Calculated properties

Crystal	Space group	Case	Theory	Theoretical band gap [eV]	experiment
KNa₂GaO₃	Pnma	-	DFT (r2SCAN)	3.32	-
LiNbO3-type ZnTiO3	R3c	-	DD-r2SCANH with spin-orbit coupling	4.96	ZnTiO3 (R-3): band gap = 3.1 eV
GaAlSiO₄	Pna2₁	-	hybrid DFT (HSE06)	3.79	-
Ba₂La₂ZnW₂O₁₂	R-3	-	hybrid DFT (HSE06)	4.75	band gap = 3.75 eV (powder, diffuse reflectance)
NaAgTa₂O₆	R3	-	DFT (r2SCAN)	2.55	-
RhBO₃	R-3c	-	GW (G₀W₀@r2SCAN)	2.78	-
Ge₂Sb₂Te₅	P3m1	-	hybrid DFT (HSE06)	0.32	Ge2Sb2Te5 (hexagonal, P-3m1): optical gap = 0.5 eV
CsGaOBr₂	Pbcm	-	hybrid DFT (HSE06)	4.73	-
Rb₂MgCl₄	I4/mmm	-	DD-r2SCANH with spin-orbit coupling	8.55	-
NbOBr₂	P-1	-	hybrid DFT (HSE06)	1.68	-
NaI	Fm-3m	-	DD-RSH-CAM with spin-orbit coupling	5.86	band gap = 5.8 eV
Al₄CO₄	Cmc2₁	-	hybrid DFT (HSE06)	5.18	-
Li2ThCl6	C2/m	-	r2SCAN+rVV10	4.90	-
BaHPO₃	R3m	-	r2SCAN+rVV10	5.22	-
AgBiCdSe₃	C2/m	-	hybrid DFT (HSE06)	0.77	-
Cs4Br9Cl3	Pm	-	DD-r2SCANH with spin-orbit coupling	4.53	-
NaPbF3	R3c	start: r²SCAN	GW (G₀W₀@r2SCAN)	7.28	-
BiHgO₂I	P4mm	-	rev-vdW-DF2	1.50	-
LiScF₄	I4₁/a	start: r²SCAN	GW (G₀W₀@r2SCAN)	11.24	-
Cs3LuF6	Fm-3m	-	hybrid DFT (HSE06)	7.58	-
Zn₂GaTaN₄	I-42m	-	DFT (r2SCAN)	2.63	-
Na2Te3	Immm	-	r2SCAN+rVV10	0.35	-
SnGeI4	Pm	-	HSE06+D3	1.33	-
TlIClF	P2₁/m	-	hybrid DFT (HSE06)	3.23	-